DFT results

Task: estimate the GGA-PBEsol result for monoclinic Li₂PtO₃ (lithium platinate) (space group C2/m).
Answer: cell volume per atom 9.2 A^3/atom

Task: estimate the GGA-PBEsol result for Ga4AlAsSb4 (space group R3m).
Answer: cell volume per atom 27.5 A^3/atom

Q: What does HSE give for rhombohedral Pd₃Se₂ (space group R32) (P = 7.5 GPa)?
A: The cell volume per atom is 17.6 A^3/atom.

Task: estimate the GGA-PBEsol result for Si4As7N (space group R3).
Answer: cell volume per atom 16.7 A^3/atom

Q: What does GFN1-xTB (tight binding) give for WC-type zirconium monosulfide?
A: The cell volume per atom is 19.9 A^3/atom.
When ZrS (P4/nmm) is measured, the volume is 19.88 Å³/atom (diffraction).

Q: What does rVV10 give for trigonal SnO₂ (tin dioxide) (space group P3̄m1)?
A: The cell volume per atom is 13.7 A^3/atom.
As measured, SnO2 (P42/mnm) has a volume of 11.92 Å³/atom (diffraction).

Task: estimate the HSE result for tetragonal MgSn₄SeTe₄ (space group I4mm).
Answer: cell volume per atom 30.2 A^3/atom

Q: What does MACE-MPA-0 (machine-learned potential) give for monoclinic Ca₂MgY₃Te₃Se₃ (space group Cm)?
A: The cell volume per atom is 27.0 A^3/atom.